DFT results

| compound | space group | system | functional | remark | result | experimental value |
|---|---|---|---|---|---|---|
| W2S3Se | - | sheet | DFT (PBEsol) | - | mean distance to the nearest neighbour 2.418 Å; height between the outermost atoms 3.291 Å; lattice constant a 3.177 Å; lattice constant b 5.498 Å; mean distance from the W site to its 6 nearest neighbours 2.431 Å | - |
| Pb2TiTaO6 | P4/mmm | - | SevenNet-0 (machine-learned potential) | - | bulk modulus 164 GPa | - |
| ordered Zr0.5Ti0.5N | P4/mmm, No. 123 | - | DFT-LDA | - | density of states within about 0.2 eV of the Fermi level 0.406 states/eV per atom; mean Fermi velocity 7.443 10⁵ m/s | - |
| AuInSn2 | P4mm, No. 99 | +0.5% (001) biaxial strain | DFT (PBEsol) | doubtful | energy relative to the unstrained cell 0.307 meV/atom | - |
| gallium nitride | P63/mmc, No. 194 | at 1.5 GPa | LDA (VWN) | - | electron effective mass 0.19 electron masses | GaN (wurtzite, P63mc) at ambient pressure: electron mass = 0.2 m_e (300 K) |
| BaSrSn2Se6 | Imm2, No. 44 | - | PET-MAD-S 1.6 (machine-learned potential) | - | formation energy -1.1 eV per atom | - |
| AlAg | C2/m | on the lattice of AlCu | DFT (PBE) | - | density of states within about 0.2 eV of the Fermi level 0.174 states/eV per atom | - |
| InAl2As3 | Cm | - | DFT (PBE) | - | hole mass (harmonic mean over directions) 0.203 m_e | - |
| CeCu3GaAl | P2/m, No. 10 | -1.2% (010) biaxial strain | PET-OMat-S (machine-learned potential) | - | energy relative to the unstrained cell 2.707 meV/atom; mean in-plane stress, positive in tension -2.268 GPa | - |
| K3Cd2Cl7 | I4/mmm, No. 139 | -0.75% (100) biaxial strain | DFT (PBE) | - | computed smallest direct gap 2.856 eV | - |
| ordered Ta0.4Nb0.6P | C2/m, No. 12 | - | DFT (PBEsol) | - | density of states within about 0.2 eV of the Fermi level 0.636 states/eV per atom | - |
| MnFeB2 | P21/m, No. 11 | +1% (001) biaxial strain | DFT (PBE) | - | magnetic moment 0.8 μB per atom | unstrained MnFeB2 (alloy, Pnma): saturation moment per atom = 0.6816 μB (magnetometry) |
| WC-type molybdenum monocarbide | - | - | DFT (PBEsol) | - | elastic constant C13 178.1 GPa; elastic constant C33 899.5 GPa; elastic constant C44 274.4 GPa; Drude plasma energy (mean over directions) 4.286 eV; Drude plasma energy (in the basal plane) 4.441 eV; Drude plasma energy (along c) 3.959 eV | - |
| hcp Re | P63/mmc | - | DFT (PBEsol) | - | bulk modulus 393 GPa | bulk modulus = 364.97 GPa (fourth-order Birch equation fit, zero pressure, shock-wave P-V fit) |
| CdHgCl2Br2 | P21/m, No. 11 | ordered P21/m structure with 0% unlike-atom pairs | PBE+D3(BJ) | - | formation energy -0.9 eV per atom | - |
| indium monotelluride | - | 2D sheet, same cell size and shape as InSe | DFT (PBE) | - | ionization energy 5.0 eV | - |